Calculated properties

[the RPA on the volume (on r2SCAN's orbitals)] 2H-MoTe2 (space group P63/mmc): V0 (RPA) = 25.68 Å^3/atom [lab value: volume 24.96 Å³/atom (diffraction)]